Calculated properties

Rh3Si2 in P-3m1, +2% biaxial strain in the (0001) plane | DFT-r2SCAN | perpendicular strain ε_⊥ along the (0001) normal: -2.121 %
zirconium silicon telluride in P4/nmm | DFT-r2SCAN (remark: doubtful: it relaxed to a cell whose proportions differ from the given one's by over 8%) | mean atomic volume: 23.1 Å^3/atom; vs observed: volume = 21.66 Å³/atom (295 K, diffraction)
Li-Sn compound Li13Sn5 in P-3m1, uniaxial strain ε = +0.8% along [1-100] | DFT-PBEsol | average DOS within approximately ±0.4 eV of the Fermi level: 0.187 states/eV per atom | energy relative to the unstrained structure: 0.228 meV atom⁻¹ | σ (uniaxial, tension positive): 0.495 GPa
hcp magnesium | DFT (LDA) | average DOS within approximately ±0.2 eV of the Fermi level: 0.415 states/eV per atom | mean Fermi speed: 9.748 10⁵ m/s
HfZrNi2Sn2 in R3m | DFT-PBE | electron effective mass: 0.50 m_0
In3N2Sb in I-4m2 | DFT-PBE (remark: doubtful) | length of lattice vector a: 3.740 angstrom | cell length c: 18.52 angstrom
Cs2Pb2Cl3IBr2 in Pmm2, +2% biaxial strain parallel to (001) | DFT-PBEsol | length of lattice vector a: 5.688 angstrom | b-axis length: 6.206 angstrom | cell length c: 11.51 angstrom | crystal density: 4.387 g cm⁻³ | average nearest-neighbor distance ⟨d_NN⟩: 3.085 angstrom | minimum distance from Pb to its nearest neighbors: 2.788 angstrom
SnS, sheet | DFT-PBEsol | IP: 4.46 eV
zinc-blende GeC in F-43m, -2.25% biaxial strain in the (110) plane | DFT-PBEsol | calculated band gap E_g: 1.20 eV
PdAuAg6 in P4/mmm, -1.6% biaxial strain in the (001) plane | WC | average DOS within approximately ±0.2 eV of the Fermi level: 0.219 states/eV per atom
zirconium tin nitride Zr3Sn3N8 in R-3m | SevenNet-0 (machine-learned potential) (remark: without LO-TO splitting) | highest phonon wavenumber at q = 0 (without LO–TO splitting): 729 cm^-1
NaCuH2S2 in Pccm, -0.5% biaxial strain parallel to (010) | DFT-PBE (remark: doubtful) | directional harmonic mean hole mass ⟨1/m_h*⟩⁻¹: 1.481 m_0
lead vanadium sulfide PbVS3 in Pm-3m | DFT-r2SCAN | length of lattice vector a: 4.655 angstrom | crystal density: 5.834 g cm⁻³ | average nearest-neighbor distance ⟨d_NN⟩: 2.520 angstrom
Fe-Co-Mn-Ni compound Fe4CoMn2Ni in R3m | MACE-MPA-0 (machine-learned potential) | Hill shear modulus: 70.86 GPa | aggregate Young's modulus Y (VRH): 181.9 GPa | elastic modulus C11: 290.4 GPa | elastic modulus C12: 86.70 GPa | elastic modulus C13: 41.41 GPa | elastic modulus C33: 341.2 GPa
niobium nitride in P63mc | revPBE | average DOS within approximately ±0.2 eV of the Fermi level: 0.290 states/eV per atom | mean Fermi speed: 3.109 10⁵ m/s
lanthanum yttrium aluminum oxide LaYAl2O6 in P-3m1 | DFT-PBEsol | minimum optical phonon frequency ω_min at the Γ point (imaginary modes negative): 100.7 cm^-1